InTlSeTe (#46), -2% biaxial strain in the (010) plane by GGA-PBE -> volume 32 Å³/atom
Al2Cd4AgIr (#160), at 20 GPa by GGA-PBE -> volume 16 Å³/atom
ordered Mg0.4Zn0.6O (#44), -1% biaxial strain in the (001) plane by rigid-ion Morse (force field) -> volume 12 Å³/atom
Ti2PbSrO6 (#121), at 4 GPa by GGA-PBEsol -> volume 12 Å³/atom
Co2RbAs2 (#139) by GGA-PBEsol -> volume 20 Å³/atom
thortveitite-type In2Ge2O7 (C2/m) by GGA-PBE -> volume 13 Å³/atom; vs lab value: volume = 12.54 Å³/atom (diffraction)
HfS2 (hafnium disulphide) (#29) by LDA -> volume 19 Å³/atom
ordered Ge0.75Si0.25O2 (#5), -1.6% biaxial strain in the (010) plane by PET-MAD-S 1.6+D3(BJ) (machine-learned potential) -> volume 14 Å³/atom